First-principles data

Task: estimate the PBE0@PBE result for ordered GeS0.5Se0.5 [Pmc2_1] (under biaxial strain of +1.5% in the (001) plane).
Answer: calculated band gap E_g 2.29 eV
Experimentally, unstrained GeS0.5Se0.5 (alloy, Pnma) has a band gap of 1.28 eV (optical absorption).

Q: What does GW (G0W0@PBE) give for rock-salt sodium fluoride (ε_biax = +1.5% in the (111) plane, all other strains zero)?
A: The calculated band gap E_g is 10.41 eV.
In experiments on unstrained NaF (NaCl structure, Fm-3m), the band gap is 11.6 eV.

Q: What does HSE06@PBE give for ordered Ga0.5Al0.5N [P3m1]?
A: The calculated band gap E_g is 4.41 eV.

Task: estimate the r²SCAN result for a 2D sheet of Ge4P2BrCl.
Answer: calculated band gap E_g 1.35 eV

Q: What does HSE06 give for a 2D sheet of germanium(II) selenide (uniaxial ε = +0.75% along the shortest lattice translation)?
A: The calculated band gap E_g is 1.27 eV.

Q: What does PBE+D2 give for InGaAl2O6 [P-3m1]?
A: The calculated band gap E_g is 2.74 eV.

Task: estimate the PBE result for L21 Rh2CuSn (under biaxial strain of +3.6% in the (001) plane).
Answer: calculated band gap E_g 0.00 eV

Q: What does GW (G0W0@PBE) give for SrTiO3 [P4mm]?
A: The calculated band gap E_g is 3.38 eV.
In the lab, SrTiO3 (cubic perovskite, Pm-3m) shows a band gap of 3.3 eV (indirect, approximate).

Task: estimate the r2SCAN+rVV10 result for hafnium pentatelluride [Cmcm] (under biaxial strain of +2% in the (010) plane).
Answer: calculated band gap E_g 0.00 eV
When unstrained HfTe5 (Cmcm) is measured, the band gap is 0.03 eV (single crystal, 185 K, ARPES).

Task: estimate the GW (G0W0@PBE) result for ordered Si0.5Sn0.5 [P6_3mc] (under 2 GPa).
Answer: calculated band gap E_g 0.69 eV

Q: What does PBE0 give for InBAlN3 [P3m1]?
A: The calculated band gap E_g is 2.79 eV.

Q: What does PBE0@PBE give for CsPbFBr2 [P4/mmm]?
A: The calculated band gap E_g is 3.04 eV.